DFT results

When WBeB [P-6m2] is calculated with r2SCAN meta-GGA, the ρ(300 K) for 8 nm × 8 nm wire from r2SCAN is 15.1 uOhm cm.
When caesium tetrachloromercurate [Pnma] is calculated with r2SCAN+rVV10, the calculated density is 4.19 g/cm3, the energy above the lowest-energy combination of other phases is 17 meV per atom and the cohesive energy per atom is 2.81 eV per atom.
We ran DFT (PBEsol) on CsCu4SeS2 [P4/mmm] and found that its ρ(300 K) is 67.3 uOhm cm.
We ran r2SCAN meta-GGA on Zr₅GeSb₃ [P6₃/mcm] and found that its V/N is 21.2 Å3/atom.
When trigonal yttrium oxide sulfide (temperature: 300) is calculated with r2SCAN meta-GGA, the r2SCAN BTE 4ph share of heat-carrying phonon scattering at T = 300 K is 3 % and the r2SCAN BTE mean free path Λ50 at 50% thermal conductivity accumulation at 300 K is 57.7 nm.
When SrAuSb [P-6m2] is calculated with DFT (PBEsol), the calculated density is 8.09 g/cm3 and the electronic density of states at the Fermi level N(EF) is 0.30 per eV per atom.
When AuNaBr₂ [Pmmn] is calculated with HSE06 hybrid DFT, the calculated direct gap Eg^dir is 4.14 eV, the calculated density is 4.96 g/cm3 and the energy above the lowest-energy combination of other phases is 42 meV per atom.
When TaMoSe4 [P-6m2] is calculated with r2SCAN meta-GGA, the max. atomic moment is 0.38 μB, the μ_0M_s is 0.07 T, the spin polarization ratio at the Fermi energy (absolute value) is 34 % and the energy gain of the FM state over the most stable alternative spin configuration is 0.0 meV per magnetic atom.
We ran HSE06 hybrid DFT on Cd₃Sr₄Se₇ [R3] and found that its calculated direct gap Eg^dir is 2.29 eV.
When ordered Zr₀.₅Ti₀.₅S₃ [Pm] (carriers: electrons) is calculated with HSE06 with spin-orbit coupling where it matters, the CBM effective mass is 0.79 m_e.
We ran r2SCAN meta-GGA on Ir₃Sc₃GeP₂ [P6̄2m] and found that its ρ(300 K) for 8 nm × 8 nm wire from r2SCAN is 18.1 uOhm cm.
We ran at 0 K, the Pockels tensor on WNbK₃O₇ [Pnnm] and found that its max. clamped EO coefficient rij is 0.00 pm/V, its n³r^S/ε in the optimum orientation (ε ∥ applied field) is 0.00 pm/V and its maximum clamped electro-optic figure of merit n³r is 0.00 pm/V.
When Au₂NbTi₃C₂ [P3m1] is calculated with PBEsol with the coupling to phonons, the Sommerfeld constant γ is 25.97 mJ/(mol K²).
We ran Boltzmann equation in r2SCAN on triclinic bismuth orthoniobate (temperature: 300) and found that its mean phonon thermal conductivity at 300 K calculated with the r2SCAN functional is 1.87 W/m-K, its minimum over directions of the lattice thermal conductivity κl at 300 K from r2SCAN Boltzmann transport is 1.68 W/m-K, its κL,max/κL,min at 300 K (r2SCAN, BTE) is 1.25, its mean phonon Γ/ω (r2SCAN, 300 K) is 4.2 % and its r2SCAN BTE coherent share of κ_lat at 300 K is 32 %.
We ran r2SCAN+rVV10 with independent particles and HSE06's gap, at long wavelengths on ordered K₀.₅Na₀.₅BeF₃ [P1] (gap: HSE06, wavelength: 589, thickness: 500) and found that its zero-frequency IPA refractive index n(0) is 1.32 and its IPA birefringence Δn(0) in the static limit is 0.002.
We ran r2SCAN+rVV10, averaged at 300 K on thorium nitride iodide [R3̄m] and found that its direction-averaged hole mass is 1.02 m_e.
When CsPd2H [Fd-3m] is calculated with r2SCAN meta-GGA, the frequency of the highest optical mode at q = 0 neglecting LO–TO splitting is 1048 cm^-1, the frequency of the most intense IR-active mode is 948 cm^-1, the ratio of strongest-line to total infrared intensity (I_max/I_tot) is 91 %, the band strength A of the most intense infrared absorption is 511 km/mol per formula unit and the total integrated infrared absorption intensity per unit volume is 7.50 km/mol per Å³.
When Cu₂LiBr₃ [Imm2] is calculated with DD-r2SCANH with spin-orbit coupling, the DD-r²SCANH direct–fundamental gap difference Eg,dir − Eg is 0.00 eV.
We ran r2SCAN meta-GGA on ReKN₂ [P6₃/mmc] and found that its V/N is 11.9 Å3/atom.
When SnBa [Cmcm] is calculated with r2SCAN meta-GGA, the ρ(300 K) for 8 nm × 8 nm wire from r2SCAN is 77.5 uOhm cm.
Experimentally, MoO3 (molybdite, orthorhombic, Pnma) has a density of 4.692 g/cm³ (294 K). Experimentally, MoO3 (orthorhombic, Pnma) has a cohesive energy of 2136 kJ/mol (atomization energy at 0 K). We ran r2SCAN+rVV10 on molybdic oxide [P6₃/m] and found that its calculated density is 3.99 g/cm3, its energy above the lowest-energy combination of other phases is 57 meV per atom and its cohesive energy per atom is 5.67 eV per atom.
We ran r2SCAN+rVV10 on PbLu₄C₂Sb [P6̄m2] and found that its calculated bandgap energy is 0.00 eV.
When ordered Ga₀.₈Al₀.₂Sb₀.₂P₀.₈ [Cm] is calculated with r2SCAN meta-GGA, the CBM effective mass is 0.35 m_e.
Experiment gives KNbS2 (P63/mmc) a volume of 19.65 Å³/atom (diffraction). We ran r2SCAN meta-GGA on KNbS2 [P63/mmc] and found that its V/N is 20.2 Å3/atom.
We ran r2SCAN+U+rVV10 on MnHgCs₂Cl₆ [Fm3̄m] and found that its formation energy per atom is -1.70 eV per atom.
When Ag3YCl6 [R-3] is calculated with r2SCAN meta-GGA, the ε_inf is 3.52, the lowest optical phonon frequency is 27 cm^-1, the highest zone-centre vibrational frequency including the LO shift is 281 cm^-1 and the vibrational frequency of silver moving in phase with its own copies is 69 cm^-1.
When ScMgKTe₃ [Cmcm] is calculated with r2SCAN meta-GGA, the V/N is 32.9 Å3/atom.
We ran r2SCAN+rVV10 on ordered BiI₀.₅Br₀.₅ [C2/m] and found that its V/N is 37.3 Å3/atom.
When Ge₂HBr·2H₂O [Cm] is calculated with r2SCAN+rVV10 (remark: or more), the heaviest principal electron mass is 50 m_e and the maximum eigenvalue of the hole effective-mass tensor is 50 m_e.
We ran HSE06 hybrid DFT on Li3(CN2)(OCN) [P3m1] (remark: without LO-TO splitting) and found that its highest phonon wavenumber at q = 0 (without LO–TO splitting) is 2349 cm^-1.
When Ra₂SbI [R3̄m] is calculated with r2SCAN+rVV10, the formation energy per atom is -1.56 eV per atom.
We ran r2SCAN meta-GGA on tantalum orthoborate [I4₁/a] (remark: without LO-TO splitting) and found that its highest phonon wavenumber at q = 0 (without LO–TO splitting) is 891 cm^-1.